HSE06 run on Ba3Ta2Se9 [P21/c] finished: volume = 29.4 Å³ per atom [observed: volume = 28.37 Å³/atom (273 K, diffraction)]
LDA run on thallium gallium ditelluride (TlGaTe2) [I4/mcm, #140] finished: volume = 28.4 Å³ per atom [observed: volume = 30.48 Å³/atom (diffraction)]
r2SCAN-L run on diplatinum silicide (Pt2Si) [I4/mmm, #139] finished: volume = 15.8 Å³ per atom [observed: volume = 15.49 Å³/atom (diffraction)]
PBE+D3 run on PbVO2(SeO3)F [Pbca, #61] finished: volume = 14.6 Å³ per atom [observed: volume = 14.46 Å³/atom (293 K, diffraction)]